First-principles data

Formula & Symmetry & observed & Method & Result \\
\hline
CuCo3Os4O12 & Im-3 & - & r2SCAN & total magnetic moment per atom 0.00 Bohr magnetons per atom \\
KVMoF6 & Cm & - & r²SCAN+U & ρ_calc 3.57 g/cm³; energy above the convex hull of competing phases 30 meV atom⁻¹ \\
Bi1 F4 Tl1 & #123 & - & r2SCAN & total magnetic moment per atom 0.00 Bohr magnetons per atom \\
La2CdS2I4 & R-3m & - & r²SCAN+rVV10 & mean atomic volume 35.9 Å3/atom \\
LaGdO3 & R3c & - & r2SCAN & formation enthalpy -3.66 eV per atom \\
Eu1 Se4 Sr1 & #125 & - & r2SCAN & shear elastic modulus 28.1 GPa; Young's modulus 70 GPa \\
Cs1 F1 I1 & #139 & - & r²SCAN+rVV10 & ρ_calc 4.66 g/cm³; energy above the convex hull of competing phases 6 meV atom⁻¹; E_coh 3.01 eV per atom \\
W2MoTe6 & P-62m & - & HSE06 & theoretical lowest direct bandgap 1.42 eV \\
Mg3Be2Te5 & Cmc21 & - & r²SCAN+rVV10 & ρ_calc 4.23 g/cm³; energy above the convex hull of competing phases 35 meV atom⁻¹; E_coh 3.34 eV per atom \\
F4 O4 Th3 & #65 & - & PBE0 & formation enthalpy -4.11 eV per atom \\
Hg1 Ti1 & #123 & - & r2SCAN & shear elastic modulus 54 GPa; Young's modulus 139 GPa \\
Bi1 Sb1 Ti6 & #210 & - & PBE & bulk modulus 108 GPa \\
Bi1 Ti3 & #223 & Bi1 Ti3 (phase not stated): band gap 0 eV (a metal, no gap) & PBE & theoretical band gap 0.00 eV \\
AgGaTe2 (silver gallium ditelluride) & #122 & - & r2SCAN & total magnetic moment per atom 0.00 Bohr magnetons per atom \\
Cu2TaPN4 & I-4 & - & HSE06 & theoretical band gap 2.11 eV \\
LiAlO2 (lithium aluminium oxide) & #141 & - & PBE & total magnetic moment per atom 0.00 Bohr magnetons per atom \\
LuIr2 & Fd-3m & - & PBE & shear elastic modulus 95.9 GPa; Young's modulus 249 GPa \\
O3 Pb1 Rb2 & #36 & volume 20.34 Å³/atom (diffraction) & r2SCAN & mean atomic volume 20.4 Å3/atom \\
D022 MoNi3 & #139 & - & r2SCAN & bulk modulus 256 GPa \\
ZnSeO3 (zinc selenite) & #62 & - & HSE06 & theoretical band gap 5.15 eV \\
Co1 H6 K1 Sr1 & #186 & - & PBE & ρ_calc 3.01 g/cm³; E_coh 2.72 eV per atom \\
C2 N1 Ta3 & #156 & - & r2SCAN & theoretical band gap 0.00 eV \\
Mg1 O4 V2 & #82 & - & PET-OMat, harmonic (on a structure that the potential relaxed and DFT didn't) & MLIP-predicted lowest ω_opt(Γ) (< 0 if imaginary) 194 cm-1; ML-potential frequency of the top Gamma-point phonon excluding the LO shift 593 cm-1; lowest cell-doubling zone-boundary phonon frequency (MLIP, imaginary modes shown as negative) 48 cm-1; imaginary soft-mode frequency from an ML potential (most negative value, 0 if none) 0 cm-1; MLIP maximum phonon frequency 647 cm-1; average phonon frequency from a machine-learning interatomic potential 351 cm-1 \\
N5 Nb4 Y1 & #166 & - & r2SCAN & formation enthalpy -1.40 eV per atom \\
Cr3 F7 & #12 & - & r²SCAN+U & largest atomic magnetic moment 2.92 μB; magnetization 0.00 T; E(lowest non-FM order) − E(FM) -71.4 meV per magnetic atom \\
Fe3 Li1 O6 & #146 & - & r2SCAN & ρ_calc 4.73 g/cm³; energy above the convex hull of competing phases 10 meV atom⁻¹; E_coh 4.88 eV per atom \\
Br6 Mo1 Rb2 & #128 & - & r²SCAN+U+rVV10 & maximum altermagnetic spin splitting 0.05 eV; altermagnetic (AM) stabilisation energy ΔE = min(E_non-AM) − min(EAM) 0.8 meV per magnetic atom \\
LiLaSiO4 (lithium lanthanum orthosilicate) & #14 & - & HSE06 & theoretical band gap 6.72 eV \\
B1 C1 Na1 & #187 & - & a fit to the RPA's screening (on r²SCAN's bands) & screening wave vector 1.31 Å⁻¹ \\
MgIn2Se4 (magnesium indium selenide) & #166 & - & r2SCAN & optical dielectric constant calculated with r2SCAN 6.33 \\
melilite-type Ba2ZnGe2OS6 & - & volume 24.96 Å³/atom (diffraction) & r2SCAN & mean atomic volume 25.1 Å3/atom \\
CsCl-type TlBr & Pm-3m & cohesive energy 2.4 eV per atom & AFQMC on cohesion (with the RPA's size correction) & E_coh (AFQMC) 2.84 eV per atom; relative correlation contribution to the cohesive energy 44 % \\